compound & symmetry & system & method & result & measured \\
\hline
fluorite-type PtSn$_{2}$ & - & - & MS2 & volume 22 Å³ per atom & volume = 22.19 Å³/atom (diffraction) \\
Cr & Im-3m & - & DFT-PBEsol & lattice constant a 2.811 Å; density 7.771 g/cm³; mean distance to the nearest neighbour 2.435 Å & a = 2.885 Å (annealed, X-ray diffraction), density = 7.19 g/cm³ (bcc, 293 K) \\
open-framework Si (Si24) & Cmcm & -2.25% biaxial strain in the (001) plane, other dimensions held & SCC-DFTB (tight binding) & energy relative to the unstrained cell 16.41 meV/atom; mean in-plane stress, positive in tension -5.559 GPa & - \\
In$_{4}$AlP$_{4}$As & Imm2 & - & DFT-PBE & lattice constant a 4.176 Å; lattice constant b 4.176 Å; lattice constant c 29.54 Å; density 4.416 g/cm³; mean distance to the nearest neighbour 2.538 Å & - \\
BaVSe3 & P63/mmc & spins ferromagnetic & DFT-PBEsol & net moment 0.2 μB per atom & - \\
AgCu3Ni2Sn2 & Amm2 & at 16 GPa & SCAN & density of states within about 0.2 eV of the Fermi level 0.370 states/eV per atom & - \\
In2O3 & Pnma & - & DFT (r2SCAN) & calculated smallest direct gap 0.509 eV & In2O3 (bixbyite, Ia-3): optical gap = 3.71 eV \\
InGa$_{3}$Se$_{3}$S & P3m1 & - & PET-MAD-S 1.6+D3(BJ) (machine-learned potential) & volume 25 Å³ per atom & - \\